Zn$_{2}$CdBeS$_{4}$ in R3m, No. 160; DSH; calculated min. direct gap: 3.410 eV
MnLaSbO$_{6}$ in P312, No. 149; PBEsol; ΔE$_{f}$: -2.2 eV atom⁻¹
AlAg$_{6}$Zn in P-6m2, No. 187; PBEsol; lowest Γ-point phonon frequency excluding acoustic modes (imaginary reported as negative): 40.97 cm^-1; phonon-limited in-plane resistivity ρ$_{ab}$ at 300 K: 6.973 uOhm cm; phonon-induced electrical resistivity in the c direction at 300 K: 4.801 uOhm cm; λ$_{ep}$: 0.292; electron MFP at 300 K: 18.31 nm
BrCl in Cmcm, No. 63, (100)-plane biaxial strain: -1%; PBEsol+D4 (remark: doubtful: it relaxed to a cell whose proportions differ from the given one's by over 8%); average volume per atom: 27 Å3/atom
ZrHfZn4 in F-43m; MACE-MPA-0 (machine-learned potential); average volume per atom: 17 Å3/atom
AlZnMg$_{4}$ in I422, No. 97; PET-OMAD-S (machine-learned potential); elastic modulus C$_{44}$: 21.23 GPa; Poisson's ratio ν$_{H}$ in the Hill approximation: 0.327; polycrystalline P-wave velocity: 5.164 km/s; polycrystalline transverse sound velocity: 2.617 km/s; elastic-constant Debye temperature T$_{D}$: 320.6 K
In$_{2}$BaO$_{4}$ in P2$_{1}$/m, No. 11; PBEsol; ΔE$_{f}$: -2.0 eV atom⁻¹
ZnNb$_{2}$Sc in P4/mmm, No. 123; optB86b-vdW; ΔE$_{f}$: 0.0 eV atom⁻¹
Sc2CuSn in P4/mmm; PBEsol; elastic modulus C$_{13}$: 77.44 GPa; elastic modulus C$_{33}$: 108.3 GPa; elastic modulus C$_{44}$: 50.62 GPa; directionally averaged bare plasma frequency: 3.285 eV; ħω_p,ab: 3.721 eV; c-axis Drude plasma frequency: 2.163 eV
Pt$_{2}$HfSSe$_{5}$ in P3m1, No. 156; rVV10; average volume per atom: 23 Å3/atom
Ge$_{13}$C in I-4m2, No. 119, (001)-plane biaxial strain: +2%; PET-OMAD-S (machine-learned potential) (remark: without LO-TO splitting); ω$_{max}$(Γ): 444 cm^-1
Al$_{2}$CuSe$_{3}$I in Cm, No. 8; PBEsol (remark: without LO-TO splitting); ω$_{max}$(Γ): 381 cm^-1
KPtO6I in P312, +0.75% biaxial strain in the (11-20) plane; r2SCAN; a-axis lattice constant: 5.207 Å; c-axis length: 6.064 Å; mass density: 5.364 g cm⁻³; mean distance to the closest neighbouring atom: 2.016 Å; distance from iodine to the closest atom in its first coordination shell: 1.912 Å; maximum first-shell bond length around iodine: 1.914 Å
PbIn$_{2}$ZnCl$_{6}$ in R3, No. 146; HSE06; lowest Γ-point phonon frequency excluding acoustic modes (imaginary reported as negative): 28.05 cm^-1
LaCr2Si2C in P4/mmm; r2SCAN; density of electronic states g(E) within roughly 0.4 eV on either side of the Fermi level: 0.633 states/eV per atom
SrGeO$_{3}$ in Pm-3m, No. 221, at a pressure of 10 GPa; HSE06; average volume per atom: 10 Å3/atom; vs measured: SrGeO3 (C2/c) at ambient pressure: volume = 15.91 Å³/atom (293 K, diffraction)
HfHgF$_{6}$ in R-3, No. 148; PET-MAD-S 1.6 (machine-learned potential) (remark: doubtful: it relaxed to a cell whose proportions differ from the given one's by over 8%); B$_{0}$: 11 GPa
IrCdRbBr$_{4}$Cl$_{2}$ in C2, No. 5, (100)-plane biaxial strain: +1.2%; optB88-vdW; energy relative to the unstrained structure: 0.557 meV atom⁻¹; mean in-plane normal stress in the tension-positive convention: 0.211 GPa
KLi6PO6 in R-3m; HSE03; calculated band gap: 5.6 eV
Pd$_{3}$Pt in P-6m2, No. 187; WC; density of electronic states g(E) within roughly 0.2 eV on either side of the Fermi level: 2.190 states/eV per atom; Fermi velocity averaged over the Fermi surface: 2.518 10⁵ m/s
ZnNiIrTa in I-4m2, No. 119; r2SCAN; a-axis lattice constant: 3.902 Å; c-axis length: 7.285 Å; mass density: 14.89 g cm⁻³; mean distance to the closest neighbouring atom: 2.669 Å
AuAgCo$_{2}$Ca$_{2}$Ge$_{4}$ in C222, No. 21; PBEsol (remark: not the ground state); B$_{0}$: 92 GPa
CuNaS in P6$_{3}$/mmc, No. 194; PET-OMat-S+D3(BJ) (machine-learned potential); average volume per atom: 17 Å3/atom
Ga$_{2}$InP$_{3}$ in I-4m2, No. 119, at a pressure of 8 GPa; CAM-B3LYP; calculated band gap: 4.7 eV